DFT results

V₂MoRu (P4/mmm, tetragonal) by DFT (r2SCAN) → Drude plasma energy ħΩ_p 5.06 eV, v_F,rms 6.17 ×10⁵ m/s, ρ_0λ product 13.0 ×10⁻¹⁶ Ω m², minimum plasma frequency 4.94 eV, maximum Drude plasma frequency 5.12 eV, ρλ product along the best axis 12.6 ×10⁻¹⁶ Ω m²
lanthanum ferrite (LaFeO₃) (Imma, orthorhombic) by r2SCAN+U → cell volume per atom 12.2 Å3/atom [measured: LaFeO3 (Pnma): volume = 12.14 Å³/atom (275 K, diffraction)]
Ga2GeO5 (Pnnm) by DFT (r2SCAN) → single-crystal elastic constant C11 168 GPa, single-crystal elastic constant C12 83.9 GPa, single-crystal elastic constant C13 96.3 GPa, single-crystal elastic constant C22 211 GPa, single-crystal elastic constant C23 98.4 GPa, single-crystal elastic constant C33 289 GPa
manganese(IV) carbonate (Mn(CO₃)₂) (P2₁/c, monoclinic) by r2SCAN+U shifted to the HSE06 gap → long-wavelength index of refraction 2.17, clamped-ion dielectric permittivity ε(∞) 4.71, refractive index n (λ = 589 nm) 2.35, long-wavelength refractive-index anisotropy 0.355, 589 nm birefringence 0.414, Abbe number (ν_d) 6.9